Calculated properties

Within SCAN, CsCl-type RuTi (+1.5% uniaxial strain along [111], other dimensions held) is found to have a density of states within about 0.2 eV of the Fermi level of 0.209 states/eV per atom, a mean Fermi velocity of 7.519 10⁵ m/s, an energy relative to the unstrained cell of 3.574 meV/atom and a uniaxial stress, positive in tension of 5.243 GPa.
Within r²SCAN, FeGeNa₂S₄ in C2, No. 5 (spins up-up-down) is found to have a theoretical band gap of 0.65 eV.
Within vdW-DF2, cobalt trichloride (CoCl₃) in R3̄, No. 148 is found to have a theoretical band gap of 0.92 eV.
Within PBEsol+SOC, hafnium iron nitride (Hf₂FeN) in P6₃/mmc, No. 194 is found to have a net moment of 0.22 μB per atom.
BaC₂CoO₆ in R3̄m, No. 166 was studied in r2SCAN-L, where its density of states within about 0.2 eV of the Fermi level equals 0.447 states/eV per atom, its spin polarisation near the Fermi level equals -100 % and its largest spin moment on one atom equals 2.620 μB.
Within r²SCAN, Rb2BaZn2S4 in P-1 (P-1 order with 50% unlike pairs) is found to have an energy relative to the C2/m order of 22.24 meV/atom.
the Hf-Co-Al compound Hf₂CoAl₃ in P6₃/mmc, No. 194 was studied in r²SCAN, where its transverse speed of sound in a polycrystal equals 3.526 km/s and its elastic Debye temperature equals 458.5 K.
lead nickel fluoride (PbNi₂F₆) in P3̄1m, No. 162 was studied in r²SCAN, where its largest spin moment on one atom equals 1.753 μB.
Within DD-r2SCANH, lead monoxide (PbO) in P6₃mc, No. 186 is found to have a theoretical band gap of 2.78 eV. Experimentally, PbO (tetragonal, P4/nmm) has a band gap of 1.9 eV (indirect).
Within r²SCAN, BGaO₄Sn in Pnma, No. 62 is found to have an energy of formation of -2.12 eV per atom.
the Mg-Y-Co compound Mg₃Y₂Co₂ in C2/m, No. 12 (+4.5% biaxial strain in the (010) plane) was studied in r²SCAN, where its volume equals 21.2 Å³ per atom.
the Nb-Ni-Mo compound NbNi₅Mo₆ in Immm, No. 71 was studied in PET-OMat-S (machine-learned potential), where its lowest optical phonon at the zone centre (negative if imaginary) equals -63.01 cm⁻¹.
Pb3Sn3Se5Te in C2/m was studied in r²SCAN, where its energy of formation equals -0.50 eV per atom.
zinc thallium iron oxide (Zn₃TlFeO₆) in R3m, No. 160 was studied in PET-OMat-S (machine-learned potential), where its lowest optical phonon at the zone centre (negative if imaginary) equals 45.49 cm⁻¹.
Within PBEsol, the In-Ga-Bi compound In₅Ga₃Bi₈ in C2/m, No. 12 is found to have a volume of 28.1 Å³ per atom.
Within PBEsol, the Hf-Zn-Al compound Hf₅Zn₂Al in I4/mmm, No. 139 is found to have an elastic constant C33 of 140.8 GPa, an elastic constant C44 of 84.00 GPa, a Poisson's ratio (Hill average) of 0.311, a longitudinal speed of sound in a polycrystal of 3.952 km/s, a transverse speed of sound in a polycrystal of 2.070 km/s and an elastic Debye temperature of 260.5 K.
the Co-Ni-Al compound CoNi₄Al₅ in P3m1, No. 156 (-2.4% biaxial strain in the (0001) plane) was studied in PBEsol+DMFT, where its theoretical band gap equals 0.00 eV.
barium ruthenium iron oxide (Ba₂RuFeO₆) in Fm3̄m, No. 225 was studied in HSE06, where its largest spin moment on one atom equals 4.171 μB.
BrF₂I₃Rb₂ in I4mm, No. 107 was studied in r²SCAN, where its mean electron mass equals 0.40 electron masses.
Ca₆FNSiSn in F4̄3m, No. 216 was studied in r²SCAN, where its volume equals 22.5 Å³ per atom.
Within rMS-RPBEl, the V-Cr compound VCr₂ in P2₁/m, No. 11 (on the lattice of VMo2) is found to have a theoretical band gap of 0.00 eV.
Within r²SCAN, the Zr-Pd-Cu compound ZrPd₂Cu in I4/mmm, No. 139 (-1.5% biaxial strain in the (110) plane) is found to have a volume of 15.3 Å³ per atom.
C₅H₄Br₂OS₂ in C2/c, No. 15 was studied in MACE-MPA-0+D3(BJ) (machine-learned potential), where its volume equals 15.7 Å³ per atom. Experiment gives C5H4Br2OS2 (C2/c) a volume of 15.00 Å³/atom (100 K, diffraction).
NaSeO4 in P-1 was studied in PBEsol, where its volume equals 14.4 Å³ per atom.
2H-tantalum(IV) sulfide was studied in RPA@r2SCAN, where its energy of formation equals -1.25 eV per atom. In experiments on it, the formation enthalpy is -354 kJ/mol (powder, Kubaschewski's thermochemical tables).
Within evGW0@r2SCAN, Pb2H7NS in Cc is found to have a theoretical smallest direct gap of 2.978 eV.
the Mn-Fe-Au-Pd compound MnFeAu₄Pd₃ in P1̄, No. 2 (P-1 order with 100% unlike pairs) was studied in r²SCAN, where its density equals 14.21 g/cm³, its mean distance to the nearest neighbour equals 2.756 Å, its lattice constant a equals 4.906 Å, its lattice constant b equals 7.457 Å and its lattice constant c equals 8.422 Å.
Within GAM, the V-W compound V₄W₅ in I4/mmm, No. 139 is found to have a density of states within about 0.2 eV of the Fermi level of 0.848 states/eV per atom.
Se₂Te₂Y₃ in C2/m, No. 12 was studied in r²SCAN, where its mean distance from the Y site to its 6 nearest neighbours equals 2.968 Å.
Within PBEsol, the Ca-Ag-Ga compound Ca₃Ag₂Ga in P4/mmm, No. 123 (+1% biaxial strain in the (100) plane) is found to have a density of states within about 0.2 eV of the Fermi level of 0.611 states/eV per atom, an energy relative to the unstrained cell of 1.279 meV/atom and a mean in-plane stress, positive in tension of 0.843 GPa.
Within HSE06, the Mg-Hf-Pt-Zn compound MgHf₂Pt₄Zn in R3̄m, No. 166 (+1.2% uniaxial strain along [0001]) is found to have a volume of 16.8 Å³ per atom.
Within HSE06, CrRh2Ni9 in P4/mmm is found to have a density of states within about 0.4 eV of the Fermi level of 0.378 states/eV per atom, a spin polarisation near the Fermi level of -31.84 % and a largest spin moment on one atom of 3.022 μB.